Relaxed structures from a DFT study of Sr on In's site in ZnInGaO4 (R3m)

They can include metastable forms and reference structures, such as a clean host or a free molecule. Learned potentials proposed many of the starting structures, and made any amorphous part.

A periodic cell (Ga9In8O36SrZn9, charge +1), relaxed in r2SCAN with forces of up to 0.31 eV/Å left:
63
Lattice="-4.966 -8.6013 0 4.966 -8.6013 0 -1.6553 -4.7785 8.5883" pbc="T T T"
Zn -3.302 -11.479 0.002
Zn 1.639 -8.583 0.004
Zn 4.948 -8.622 0.011
Zn 3.339 -11.431 0.066
Zn 1.298 -14.183 0.252
O 1.587 -12.31 0.512
O -0.143 -15.347 0.62
O -1.663 -12.465 0.559
O -3.323 -9.564 0.559
O -0.048 -9.474 0.561
O 3.293 -9.526 0.597
O 1.585 -6.671 0.556
O 0.016 -3.816 0.565
O 1.677 -14.351 2.348
O -1.684 -8.424 2.339
O -0.146 -5.758 2.365
O -1.701 -14.358 2.534
Ga -1.65 -12.446 2.501
Ga 1.61 -12.381 2.497
O -3.307 -11.489 2.517
O 3.294 -11.498 2.493
O -0.025 -11.415 2.479
Ga -3.293 -9.551 2.536
Ga -0.024 -9.489 2.511
O 1.653 -8.585 2.503
Ga 1.598 -6.684 2.508
Ga -0.006 -3.826 2.506
O 0.003 -17.238 2.588
Ga -0.059 -15.33 2.606
Ga 3.295 -9.561 2.552
Ga -1.712 -6.638 2.811
O -1.56 -12.476 4.43
O 1.601 -12.523 4.414
O -3.108 -9.627 4.44
O -0.019 -9.521 4.438
O 1.566 -6.657 4.426
O 0.062 -15.216 4.483
O -4.953 -12.39 4.486
O 3.217 -9.674 4.473
O -1.654 -6.64 4.62
In 3.209 -11.566 5.383
In -3.161 -11.529 5.422
In -1.639 -14.374 5.497
In 0.036 -11.472 5.516
In 1.637 -8.592 5.511
In -1.608 -8.605 5.638
In 1.635 -14.338 5.693
In 0.028 -5.718 5.658
Sr 0.044 -17.307 5.798
O -3.251 -13.392 6.55
O -1.858 -16.15 6.646
O -0.011 -13.36 6.637
O -1.546 -10.535 6.579
O 1.708 -10.544 6.585
O 0.036 -7.646 6.64
O -1.63 -4.688 6.631
O -3.084 -7.543 6.747
O -4.309 -10.833 7.174
O -3.528 -11.326 8.421
Zn -3.36 -13.398 8.508
Zn -1.647 -10.454 8.521
Zn 1.57 -10.533 8.544
Zn -1.774 -16.135 8.573

A periodic cell (Ga25In24O100SrZn25, charge +1), relaxed in r2SCAN:
175
Lattice="-8.2766 -4.7785 8.5883 0 9.557 8.5883 -8.2766 4.7785 -8.5883" pbc="T T T"
Ga -9.932 3.811 -6.02
Ga -6.59 3.804 -6.009
O -8.266 4.744 -5.967
Ga -8.289 6.671 -5.992
O -10.042 3.737 -4.081
O -6.464 3.73 -4.094
O -8.271 6.78 -4.084
In -10.065 1.829 -3.197
In -6.433 1.841 -3.13
In -3.217 1.906 -3.054
In -11.628 4.802 -3.053
In -9.938 7.655 -3.051
In -13.276 1.92 -3.022
In -4.892 4.794 -3.042
In -6.599 7.659 -3.022
In -8.264 10.506 -3.025
Sr -8.235 4.715 -2.768
O -11.578 2.851 -1.985
O -4.813 2.862 -2.02
O -8.274 8.614 -1.957
O -10.167 5.86 -1.909
O -6.354 5.863 -1.883
O -7.565 2.528 -1.372
O -6.781 2.04 -0.144
Zn -4.886 2.937 -0.085
Zn -13.251 -0.008 0.022
Zn -11.669 2.883 -0.02
Zn -13.245 5.734 0.046
Zn -6.559 5.807 0.032
Zn -10.034 5.857 0.019
Zn -8.269 8.645 -0.007
Zn -8.265 14.317 0.02
Zn -14.93 2.846 0.059
Zn -8.575 3.055 0.265
O -8.311 4.922 0.538
O -13.259 1.904 0.574
O -10.034 1.896 0.586
O -3.323 1.912 0.551
O -11.588 4.767 0.594
O -4.936 4.787 0.57
O -9.922 7.73 0.607
O -6.627 7.708 0.593
O -8.269 10.547 0.578
O -6.631 0.164 2.354
O -5.096 2.818 2.351
O -8.232 2.873 2.376
Ga -11.567 -0.95 2.525
Ga -8.253 -0.918 2.507
Ga -4.982 -0.901 2.52
O -13.215 0.005 2.511
O -9.905 0.012 2.503
O -3.313 0.009 2.523
Ga -13.243 1.914 2.542
Ga -3.348 1.917 2.514
O -14.899 2.861 2.512
O -11.585 2.879 2.543
O -1.688 2.852 2.52
Ga -14.899 4.771 2.547
Ga -4.969 4.77 2.524
Ga -1.655 4.764 2.536
O -13.244 5.742 2.513
O -6.614 5.748 2.491
O -3.312 5.72 2.521
O -9.935 5.774 2.532
Ga -3.293 7.634 2.525
Ga -13.243 7.652 2.537
Ga -6.608 7.674 2.536
O -11.601 8.619 2.511
O -4.937 8.591 2.506
Ga -11.625 10.527 2.496
Ga -8.261 10.535 2.535
Ga -4.917 10.5 2.498
O -6.586 11.429 2.544
Ga -9.966 1.901 2.575
Ga -11.589 4.789 2.553
Ga -8.276 4.85 2.552
Ga -9.932 7.696 2.559
O -8.266 8.643 2.591
O -9.941 11.437 2.564
Ga -6.656 1.957 2.832
O -4.832 10.449 4.444
O -11.701 10.467 4.448
O -11.508 -0.944 4.463
O -8.204 -0.914 4.461
O -5.042 -0.914 4.473
O -13.21 1.926 4.475
O -9.863 1.952 4.488
O -3.405 1.954 4.451
O -8.269 4.748 4.479
O -4.977 4.723 4.462
O -14.885 4.79 4.489
O -11.572 4.799 4.49
O -1.649 4.785 4.481
O -13.25 7.644 4.488
O -6.601 7.628 4.469
O -3.265 7.624 4.472
O -9.935 7.68 4.5
O -8.254 10.613 4.546
O -6.646 1.939 4.651
In -9.889 0.007 5.548
In -6.61 5.734 5.546
In -3.292 5.728 5.538
In -8.254 8.615 5.534
In -4.9 8.559 5.53
In -8.249 -2.865 5.553
In -11.581 2.883 5.56
In -13.241 5.742 5.567
In -9.928 5.752 5.554
In -14.895 8.601 5.568
In -11.617 8.586 5.577
In -1.62 8.592 5.562
In -6.633 -0.009 5.685
In -8.295 2.898 5.706
In -4.949 2.887 5.685
O -6.553 9.49 6.539
O -9.863 -1.905 6.62
O -11.506 0.977 6.605
O -13.214 3.858 6.62
O -9.949 3.861 6.648
O -3.297 3.864 6.636
O -14.892 6.699 6.63
O -11.576 6.701 6.625
O -8.268 6.702 6.598
O -4.947 6.667 6.602
O -1.64 6.689 6.62
O -3.262 9.544 6.617
O -13.251 9.564 6.638
O -9.931 9.601 6.584
O -6.62 -1.931 6.665
O -4.983 0.95 6.666
O -8.29 0.957 6.675
O -6.618 3.867 6.669
Zn -6.629 9.516 8.493
Zn -9.91 -1.931 8.596
Zn -8.283 0.947 8.644
Zn -11.557 0.96 8.571
Zn -13.226 3.826 8.579
Zn -9.93 3.829 8.619
Zn -6.613 3.843 8.639
Zn -3.308 3.862 8.598
Zn -14.88 6.697 8.593
Zn -11.562 6.699 8.591
Zn -8.268 6.694 8.57
Zn -4.971 6.725 8.57
Zn -1.643 6.702 8.582
Zn -9.935 9.561 8.556
Zn -3.278 9.555 8.579
O -11.577 2.858 9.149
O -13.217 5.742 9.138
O -9.906 5.745 9.147
O -3.32 5.777 9.142
O -11.569 8.612 9.14
O -8.27 8.622 9.115
O -4.977 8.649 9.134
O -8.291 -2.906 9.206
O -9.933 -0.024 9.162
O -6.621 -0.01 9.164
O -8.269 2.87 9.155
O -4.952 2.877 9.152
O -6.612 5.764 9.151
O -14.897 8.592 9.198
O -1.645 8.596 9.192
O -8.277 0.955 11.098
Ga -8.27 2.869 11.125
O -9.921 3.832 11.09
O -6.616 3.841 11.091
Ga -9.903 5.747 11.11
Ga -6.616 5.755 11.118
O -11.552 6.701 11.084
O -8.257 6.733 11.089
O -4.981 6.747 11.086
O -8.258 2.865 13.071
O -9.872 5.726 13.057
O -6.619 5.738 13.068
O -8.257 4.781 15.224

A periodic cell (Ga9In8O36SrZn9, charge +1), relaxed in HSE06 with forces of up to 0.13 eV/Å left:
63
Lattice="-4.966 -8.6013 0 4.966 -8.6013 0 -1.6553 -4.7785 8.5883" pbc="T T T"
Zn -3.312 -11.463 0.003
Zn 1.637 -8.589 0.006
Zn 4.946 -8.602 0.006
Zn 3.333 -11.429 0.06
Zn 1.342 -14.201 0.279
O 1.586 -12.324 0.519
O -0.128 -15.33 0.63
O -1.674 -12.456 0.559
O -3.324 -9.546 0.568
O -0.053 -9.483 0.566
O 3.302 -9.524 0.598
O 1.584 -6.674 0.562
O 0.011 -3.814 0.572
O 1.693 -14.352 2.364
O -1.681 -8.429 2.368
O -0.138 -5.749 2.391
O -1.702 -14.353 2.531
Ga -1.657 -12.443 2.498
Ga 1.611 -12.38 2.495
O -3.314 -11.486 2.519
O 3.288 -11.494 2.497
O -0.027 -11.422 2.481
Ga 3.292 -9.557 2.549
Ga -3.298 -9.547 2.542
Ga -0.023 -9.496 2.516
O 1.648 -8.586 2.501
Ga 1.602 -6.686 2.51
Ga -0.012 -3.819 2.512
O -0.001 -17.23 2.61
Ga -0.059 -15.323 2.608
Ga -1.699 -6.642 2.82
O -1.57 -12.474 4.433
O 1.591 -12.519 4.412
O -3.106 -9.639 4.442
O -0.015 -9.524 4.44
O 1.571 -6.665 4.427
O 0.056 -15.197 4.478
O -4.962 -12.374 4.496
O 3.2 -9.681 4.471
O -1.656 -6.64 4.622
In 3.186 -11.568 5.369
In -3.161 -11.532 5.427
In -1.643 -14.376 5.498
In 0.028 -11.476 5.514
In 1.635 -8.595 5.518
In -1.609 -8.607 5.629
In 0.025 -5.715 5.639
Sr 0.041 -17.302 5.744
In 1.633 -14.342 5.689
O -3.255 -13.406 6.538
O -1.849 -16.16 6.639
O -0.01 -13.365 6.633
O 1.694 -10.552 6.583
O -1.539 -10.53 6.568
O 0.031 -7.638 6.632
O -1.637 -4.691 6.617
O -3.099 -7.552 6.734
O -4.273 -10.85 7.196
O -3.513 -11.325 8.391
Zn -3.355 -13.411 8.495
Zn -1.626 -10.441 8.506
Zn -1.767 -16.149 8.572
Zn 1.57 -10.53 8.552

A periodic cell (Ga9In8O36SrZn9, charge +1), relaxed in DD-RSH-CAM with forces of up to 0.10 eV/Å left:
63
Lattice="-4.966 -8.6013 0 4.966 -8.6013 0 -1.6553 -4.7785 8.5883" pbc="T T T"
Zn -3.317 -11.46 0.009
Zn 1.632 -8.584 0.012
Zn 4.942 -8.596 0.005
Zn 3.327 -11.43 0.058
Zn 1.396 -14.22 0.298
O 1.585 -12.329 0.546
O -0.114 -15.323 0.64
O -1.679 -12.45 0.568
O -3.327 -9.54 0.58
O -0.057 -9.489 0.577
O 3.301 -9.523 0.61
O 1.59 -6.667 0.572
O 0.005 -3.815 0.581
O 1.703 -14.355 2.365
O -1.678 -8.429 2.381
O -0.135 -5.748 2.409
O -1.704 -14.35 2.52
Ga -1.663 -12.44 2.502
Ga 1.609 -12.379 2.503
O -3.319 -11.484 2.508
O 3.288 -11.496 2.499
O -0.031 -11.422 2.483
Ga -3.294 -9.548 2.544
Ga -0.025 -9.497 2.523
O 1.644 -8.585 2.488
Ga 1.603 -6.685 2.515
Ga -0.012 -3.82 2.515
O -0.004 -17.231 2.622
Ga -0.061 -15.319 2.602
Ga 3.284 -9.56 2.551
Ga -1.692 -6.645 2.833
O -1.58 -12.474 4.434
O 1.585 -12.519 4.414
O -3.102 -9.647 4.442
O -0.011 -9.52 4.446
O 1.574 -6.669 4.428
O 0.049 -15.179 4.468
O -4.961 -12.369 4.5
O 3.182 -9.683 4.469
O -1.661 -6.64 4.632
In 3.18 -11.573 5.359
In -3.154 -11.536 5.434
In -1.646 -14.37 5.496
In 0.019 -11.481 5.506
In 1.628 -8.59 5.525
In -1.612 -8.606 5.625
In 0.023 -5.719 5.629
Sr 0.041 -17.28 5.697
In 1.624 -14.343 5.689
O -3.265 -13.413 6.524
O -1.847 -16.159 6.627
O -0.014 -13.365 6.626
O 1.688 -10.556 6.567
O -1.533 -10.522 6.555
O 0.022 -7.637 6.624
O -1.644 -4.695 6.602
O -3.11 -7.556 6.72
O -4.242 -10.858 7.199
O -3.494 -11.332 8.369
Zn -3.354 -13.421 8.488
Zn -1.614 -10.436 8.498
Zn -1.76 -16.161 8.576
Zn 1.584 -10.526 8.556
